{"compound": "In2PAs", "space_group": "P3m1", "method": "r2SCAN", "atomic volume [Å^3/atom]": 27.1}
{"compound": "Sc₂LiGa₂", "space_group": "P4/mbm", "method": "HSE06", "atomic volume [Å^3/atom]": 19.3}
{"compound": "MoF6", "space_group": "Pnma", "system": "-0.75% uniaxial strain along [001]", "method": "r2SCAN+D3(BJ)", "remark": "doubtful: the pseudopotential, basis or grid may have caused an error", "atomic volume [Å^3/atom]": 13.4, "measured": "unstrained MoF6 (Pnma): volume 14.16 Å³/atom (diffraction)"}
{"compound": "ordered Cd₀.₅Zn₀.₂₅Hg₀.₂₅Te", "space_group": "Pmm2", "method": "MACE-MPA-0 (machine-learned potential)", "atomic volume [Å^3/atom]": 35.0}
{"compound": "ordered LaMg₃Si₀.₅Ge₀.₅", "space_group": "Amm2", "method": "PBEsol", "atomic volume [Å^3/atom]": 23.8}
{"compound": "Y₃PbC", "space_group": "Pm-3m", "system": "biaxially strained by -1.6% in the (110) plane", "method": "PBEsol", "atomic volume [Å^3/atom]": 22.4}
{"compound": "palmierite-type Ba₃Nb₂O₈", "system": "biaxially strained by +1% in the (0001) plane", "method": "r2SCAN", "atomic volume [Å^3/atom]": 17.6, "measured": "unstrained Ba3Nb2O8 (R-3m): volume 17.29 Å³/atom (diffraction)"}
{"compound": "ordered Cd₀.₅Zn₀.₅GeAs₂", "space_group": "I-4", "method": "r2SCAN", "atomic volume [Å^3/atom]": 23.9}
{"compound": "NbSeS", "space_group": "P-3m1", "system": "P-3m1 order with 38% unlike pairs", "method": "r2SCAN+D3(BJ)", "atomic volume [Å^3/atom]": 20.6}
{"compound": "MnAu", "space_group": "Pm-3m", "method": "r2SCAN+rVV10", "remark": "doubtful: the cell's symmetry or starting geometry may have kept it from a lower structure", "atomic volume [Å^3/atom]": 16.2}
{"compound": "Ba5Mg", "space_group": "C2/m", "method": "PET-OMat-S (machine-learned potential)", "atomic volume [Å^3/atom]": 56.7}
{"compound": "ordered Mo₀.₅W₀.₅Pt₂Si₃", "space_group": "Pm", "system": "biaxially strained by -2% in the (001) plane", "method": "PET-OMAD-S (machine-learned potential)", "atomic volume [Å^3/atom]": 14.2}
{"compound": "W₂CoPt₉", "space_group": "P4/mmm", "method": "PET-OMat-S (machine-learned potential)", "atomic volume [Å^3/atom]": 15.3}
{"compound": "KBe₄As₃", "space_group": "P4/mmm", "method": "r2SCAN", "atomic volume [Å^3/atom]": 17.4}
{"compound": "anti-K2NiF4-type K₄OBr₂", "system": "+3% uniaxial deformation along [110]", "method": "PET-MAD-S 1.6 (machine-learned potential)", "atomic volume [Å^3/atom]": 31.8, "measured": "unstrained K4OBr2 (I4/mmm): volume 31.25 Å³/atom (diffraction)"}
{"compound": "Cs5KSb2", "space_group": "P-6m2", "method": "SevenNet-0 (machine-learned potential)", "atomic volume [Å^3/atom]": 54.5}
{"compound": "ordered Sc₀.₂₅Al₀.₇₅N", "space_group": "R3m", "method": "vdW-DF", "atomic volume [Å^3/atom]": 11.9}
{"compound": "MoWB4", "space_group": "R3m", "method": "GAM", "atomic volume [Å^3/atom]": 8.8}
{"compound": "MgPbSn2Te4", "space_group": "P2/m", "method": "r2SCAN", "atomic volume [Å^3/atom]": 31.7}
{"compound": "Ta₇W", "space_group": "C2/m", "method": "PBEsol", "atomic volume [Å^3/atom]": 17.4}
{"compound": "LaPtIn4Ga2", "space_group": "P4/mmm", "system": "-3% biaxial strain in the (001) plane", "method": "r2SCAN", "atomic volume [Å^3/atom]": 22.2}
{"compound": "antiperovskite Ca₃SnO", "space_group": "Pm-3m", "system": "at a pressure of 1 GPa", "method": "MACE-MPA-0 (machine-learned potential)", "atomic volume [Å^3/atom]": 22.7, "measured": "Ca3SnO (Pm-3m) at ambient pressure: volume 22.59 Å³/atom (diffraction)"}
{"compound": "La₂Nb₂C₃", "space_group": "C2/m", "method": "optPBE-vdW", "atomic volume [Å^3/atom]": 17.8}
{"compound": "HoAs₂O₄Cl", "space_group": "P4/mmm", "method": "SevenNet-0 (machine-learned potential)", "atomic volume [Å^3/atom]": 15.0}
{"compound": "ordered Ta₀.₂Nb₀.₈", "space_group": "C2/m", "method": "HSE06", "atomic volume [Å^3/atom]": 17.9}
{"compound": "GeIn₄STe₆", "space_group": "P-3m1", "method": "r2SCAN+rVV10", "atomic volume [Å^3/atom]": 29.5}
{"compound": "Nb₂VN₃", "space_group": "Cm", "system": "+1.2% uniaxial deformation along [100]", "method": "PBEsol", "atomic volume [Å^3/atom]": 9.8}
{"compound": "Cu3AsS4", "space_group": "P-43m", "system": "+1% uniaxial strain along [001]", "method": "r2SCAN", "atomic volume [Å^3/atom]": 18.2, "measured": "unstrained Cu3AsS4 (Pmn21): volume 18.46 Å³/atom (diffraction)"}
{"compound": "NbRu₂Al₃", "space_group": "P4/mmm", "method": "LDA", "atomic volume [Å^3/atom]": 14.0}
{"compound": "HfTi₃C₃Si", "space_group": "R3m", "system": "+0.5% uniaxial deformation along [0001]", "method": "PBEsol", "atomic volume [Å^3/atom]": 12.0}
{"compound": "LaYSbP", "space_group": "R3m", "method": "optB88-vdW", "atomic volume [Å^3/atom]": 28.7}
{"compound": "KLaSn2O6", "space_group": "P4/mmm", "method": "vdW-DF-cx", "atomic volume [Å^3/atom]": 13.8}